How well do first-principles methods describe Ba5Al5Pb (P-6m2)?

Lattice constant c. Calculations give 11.22 Å with DFT-PBE and 11.18 Å with DFT-r2SCAN. Experiment gives 11.12 Å (diffraction).

Lattice constant a. Calculations give 6.095 Å with DFT-PBE and 6.107 Å with DFT-r2SCAN. Measurements give 6.069 Å (diffraction).